[PBEsol] ZnGeSn2O6 in R3: bulk modulus = 164 GPa
[PBE] orthorhombic Mo2C(010) surface, 9.1 Å film: surface energy = 3.0 J/m2
[r²SCAN] C40 NbSi2(0001) surface, 6.6 Å film: work function = 4.1 eV; vs experiment: NbSi2 (P6222): work function 4.2 eV
[r²SCAN] Si in P-1, As substituting for Si (site 4 of 4), 1 in 32: theoretical gap between filled and empty levels = 0.000 eV
[r²SCAN] TiAg in P4/nmm, (100) surface, 7.1 Å film: work function = 3.5 eV
[PBEsol+D3(BJ)] LiGaO2(001) surface in P41212, 9.6 Å film: ionization energy = 6.4 eV
[PBE+D3(BJ)] BiSbSeTe2 in R3m, sulfur on the selenium site, 1 in 7: lattice constant a = 4.241 Å, lattice constant c = 29.60 Å, mean distance from the doped site to its 6 nearest neighbours = 2.981 Å, change in volume per atom = -0.407 %
[PW91] MnRh in Pm-3m (remark: doubtful: it includes the strain energy of another functional's geometry): formation energy = -0.2 eV/atom
[HSE06] InGa3Sb3As in Amm2, neutral vacant antimony site (next to 2 Ga and 2 In), 32-atom cell (remark: doubtful): net spin moment of the cell = 0.250 μB, largest spin moment on one atom = 0.015 μB
[r²SCAN+D3(BJ)] TaNbW2S8 in Pmm2 (remark: doubtful): density of states within about 0.4 eV of the Fermi level = 0.319 states/eV per atom
[r²SCAN] CdZnO2(11-20) surface in P3m1, 5.1 Å film: ionization energy = 5.9 eV
[PBE+D3] GeP in C2/m, 2D slab, 2 layers: theoretical band gap = 0.7 eV; vs experiment: bulk GeP (C2/m): band gap 0.9 eV
[PBE] V3S4 in P63/m: density of states within about 0.4 eV of the Fermi level = 0.604 states/eV per atom
[PBE] NbSiC2 in P3m1, neutral vacant silicon site (site 2 of 2), 32-atom cell: density of states within about 0.4 eV of the Fermi level = 0.326 states/eV per atom
[r²SCAN+rVV10] La5Pb3Cl in P63/mcm: theoretical gap between filled and empty levels = 0.000 eV
[PBE] YIn2Ga9N12 in P1: mean distance from Y to its 4 nearest neighbours = 2.203 Å
[rev-vdW-DF2] In4S4TeSe in P1: energy of mixing from In2S2Se and In2S2Te in the C2 structure = 1.629 meV/atom
[PBE] FeCoSi4(11-20) surface in R-3m, 5.7 Å film (remark: doubtful): mean distance to the nearest neighbour = 2.290 Å, distance between the film's outermost nuclei = 3.936 Å, shortest distance between two atoms = 2.259 Å
[PBE0] Lu3ScGa2Al2O12 in R3: theoretical band gap = 6.6 eV
[r²SCAN] SrScIr4 in F-43m, neutral vacant strontium site, 24-atom cell: density of states within about 0.4 eV of the Fermi level = 0.677 states/eV per atom
[PBEsol] GeSiO4 in P-421m: formation energy = -2.3 eV/atom
[LDA] AlGaAsSb in Pm, neutral Al vacancy (next to 3 As and 1 Sb), 32-atom cell, from the pure elements: formation energy = 2.9 eV
[PBE] YbMg2SbBi in P3m1: elastic constant C33 = 65.11 GPa, elastic constant C44 = 27.43 GPa, Poisson's ratio (Hill average) = 0.227
[LDA] HfZrC(100) surface in Pmn21, 6.6 Å film: density of states within about 0.2 eV of the Fermi level = 0.711 states/eV per atom
[PBEsol] α-quartz GeO2 in P3221, (0001) surface, 5.7 Å film: ionization energy = 8.1 eV
[LDA] α-Ge(111) surface, 6.7 Å film, hydrogen-capped: electron affinity = 3.3 eV
[PBEsol] TiAl in C2/m, (001) surface, 4.3 Å film: surface energy = 2.2 J/m2
[vdW-DF-cx] WMoC(010) surface in P21212, 7.8 Å film (remark: doubtful: it includes the strain energy of another functional's geometry): surface energy = 3.9 J/m2
[LDA] Ge2SSe in P21/m: hole mass (harmonic mean over directions) = 0.469 m_e
[PET-OMat-S (machine-learned potential)] PtHg2GaPb2 in R-3m, silver on the platinum site, 1 in 4: substitution energy = 0.7 eV
[PBEsol] Hf4ZrCN4 in Cm, neutral vacant nitrogen site (site 1 of 4), 30-atom cell: density of states within about 0.4 eV of the Fermi level = 0.280 states/eV per atom
[SevenNet-0 (machine-learned potential)] HfZr2Ti3NiAl2 in Amm2: formation energy = -0.3 eV/atom